Calculated properties

Within PET-OMat-S (machine-learned potential), InGaN2 (P-4m2) is found to have an average volume per atom of 13.8 Å³ per atom.
Within GGA-PBE, Nb3MoCo12 (P4/mmm) (+2% biaxial strain in the (001) plane) is found to have an average volume per atom of 12.1 Å³ per atom.
Al₂PAs (P3m1, no. 156) (uniaxially strained by +1% along [0001]) was studied in HSE06@PBE, where its theoretical E_g^dir equals 2.916 eV.
Ge₃Si (P6₃mc, no. 186) ((0001) in-plane biaxial strain of -2.4%, no out-of-plane cell relaxation) was studied in Tersoff (force field), where its E_strain equals 17.30 meV per atom and its avg. in-plane stress (+ = tension) equals -5.539 GPa.
Within HSE06@PBE, GaAlN₂ (P3m1, no. 156) ((0001) plane strained biaxially by -1%) is found to have a theoretical E_g^dir of 3.596 eV.
rock-salt HfC (Fm-3m) was studied in GGA-PBE, where its polycrystalline Poisson's ratio ν (Hill average) equals 0.198, its longitudinal sound velocity v_l (polycrystalline) equals 6.223 km/s, its polycrystalline transverse sound velocity equals 3.820 km/s and its Debye temperature from elastic constants equals 539.1 K. In experiments on HfC (Fm-3m), the Poisson's ratio is 0.18 (298 K) and the Debye temperature is 553 K (from elastic constants, per gram-atom basis, average or preferred value).
Within PET-OMAD-S (machine-learned potential), Li₂HfMoO₆ (R3, no. 146) (remark: without LO-TO splitting) is found to have an ω_max(Γ) of 857 cm⁻¹.
ZrNbN₂ (P3m1, no. 156) was studied in r²SCAN, where its total DOS at the Fermi energy equals 0.747 states/eV per atom and its mean Fermi velocity ⟨v_F⟩ equals 2.818 10⁵ m/s.
Within GGA-PBE, Li₃Cr₂Zn₃ (P4mm, no. 99) ((001) plane strained biaxially by +1.5%) is found to have a theoretical energy gap of 0.00 eV.
Within GGA-PBE, CuAl₅S₈ (F4̄3m, no. 216) is found to have an average volume per atom of 18.0 Å³ per atom.
Within GGA-PBE, a two-dimensional (2D) nanosheet of CuGaAsCl (with the lattice vectors of CuScAsCl) is found to have a theoretical energy gap of 0.00 eV.
Within MACE-MPA-0 (machine-learned potential), Pt₈Ge₃Si (Pmm2, no. 25) (remark: doubtful: it relaxed to a cell whose proportions differ from the given one's by over 8%; without LO-TO splitting) is found to have an ω_max(Γ) of 346 cm⁻¹.
W₂CoPt (Pmm2, no. 25) was studied in GGA-PBEsol, where its electronic DOS in a window of about ±0.2 eV centered on the Fermi energy equals 0.568 states/eV per atom and its mean Fermi velocity ⟨v_F⟩ equals 4.460 10⁵ m/s.
Within GGA-PBEsol, NdLa (R3̄m, no. 166) ((0001) in-plane biaxial strain of +1.5%, no out-of-plane cell relaxation) is found to have a net spin moment of 2.06 Bohr magnetons per atom.
Within CHGNet 0.3.0 (machine-learned potential), NiZn₅O₆ (P3m1, no. 156) ((0001) in-plane biaxial strain of +2%, no out-of-plane cell relaxation) is found to have an E_strain of 8.125 meV per atom and an avg. in-plane stress (+ = tension) of 5.104 GPa.
CaCd₅O₆ (P6̄2m, no. 189) was studied in GGA-PBEsol (remark: doubtful: the gap is so narrow that the bands may be crossed or inverted), where its theoretical energy gap equals 0.05 eV.
Within MACE-MPA-0 (machine-learned potential), a two-dimensional (2D) nanosheet of WMoS₄ (uniaxial strain ε_xx = -1%, x ∥ shortest lattice vector) is found to have an E_strain of 1.411 meV per atom and a uniaxial stress (tension positive) of -1.532 N/m.
Within GGA-PBE, Hf₃NbO₈ (Amm2, no. 38) (remark: doubtful) is found to have an electronic DOS in a window of about ±0.4 eV centered on the Fermi energy of 0.302 states/eV per atom.
Within CHGNet 0.3.0 (machine-learned potential), Ni2GeO4F2 (Pnma) is found to have a VRH shear modulus G of 22.22 GPa, a modulus of elasticity (Hill average) of 58.19 GPa, a polycrystalline Poisson's ratio ν (Hill average) of 0.310, a longitudinal sound velocity v_l (polycrystalline) of 4.073 km/s, a polycrystalline transverse sound velocity of 2.139 km/s and a Debye temperature from elastic constants of 319.3 K.
Within GGA-PBE, CoNiO₃ (R3̄, no. 148) is found to have a net spin moment of 0.20 Bohr magnetons per atom.
A two-dimensional (2D) nanosheet of La₂O₂Sb₂Se₃S was studied in revPBE+D3(BJ) (remark: doubtful), where its EA equals 4.69 eV.
MgAl₃ (Cmmm, no. 65) ((001) plane strained biaxially by -1.5%) was studied in GGA-PBEsol, where its lowest zone-center optical phonon frequency (negative if imaginary) equals 128.0 cm⁻¹.
shandite-type Ni₃Sn₂S₂ (R3̄m, no. 166) (pressure: 15 GPa) was studied in GGA-PBEsol, where its lattice parameter a equals 5.158 Å, its c-axis length equals 12.73 Å, its theoretical density equals 8.116 g cm⁻³, its ⟨d_NN⟩ equals 2.273 Å, its shortest S–X distance (X in the first shell) equals 2.149 Å and its longest S bond length in the first coordination shell equals 2.149 Å. Experiment gives Ni3Sn2S2 (R-3m) at ambient pressure a = 5.471, c = 13.209 Å (powder neutron diffraction at room temperature). Experiment gives Ni3Sn2S2 (rhombohedral, R-3m) at ambient pressure a density of 6.97 g/cm³ (calculated from X-ray cell).
Within PET-OMAD-S (machine-learned potential), InAl₅N₆ (P3m1, no. 156) ((0001) plane strained biaxially by -2.4%) is found to have an E_strain of 16.73 meV per atom and an avg. in-plane stress (+ = tension) of -10.21 GPa.
Within r²SCAN, HfSi (Cmmm, no. 65) (remark: doubtful: it includes the strain energy of another functional's geometry) is found to have a ΔE_f of -0.44 eV/atom. Experimentally, HfSi (Pnma) has a formation enthalpy of -142 kJ/mol, or -0.737 eV/atom (298 K).
ZrGeO₄ (Cmmm, no. 65) was studied in GW (G₀W₀@PBE), where its theoretical energy gap equals 3.02 eV.
BaPd₂P₂ (P4/mmm, no. 123) (pressure: 0.5 GPa) was studied in GGA-PBE, where its electronic DOS in a window of about ±0.2 eV centered on the Fermi energy equals 0.279 states/eV per atom.
Pb₂ZrTiO₆ (P4mm, no. 99) was studied in r²SCAN, where its theoretical E_g^dir equals 3.295 eV.
YGa₂Al₃N₆ (Cm, no. 8) was studied in GGA-PBEsol, where its theoretical E_g^dir equals 2.367 eV.
MnCo6Pt (P4/mmm) was studied in GGA-PBEsol (remark: doubtful), where its average volume per atom equals 11.0 Å³ per atom.
Within MACE-MPA-0+D3(BJ) (machine-learned potential), In2TeSe (R3m) is found to have a VRH shear modulus G of 11.76 GPa, a modulus of elasticity (Hill average) of 30.44 GPa, an elastic stiffness constant C11 of 51.26 GPa, an elastic stiffness constant C12 of 18.42 GPa, an elastic stiffness constant C13 of 12.08 GPa and an elastic stiffness constant C33 of 38.25 GPa.
Within revPBE, schreibersite (Fe₃P) is found to have an electronic DOS in a window of about ±0.4 eV centered on the Fermi energy of 0.846 states/eV per atom, a spin polarization near E_F of -40.29 % and a largest local spin magnetic moment μ_spin of 2.342 μB. Measurements on it find an ordered moment of 1.84 μB (Fe3P type, for Fe, Fe(II) site, neutron diffraction).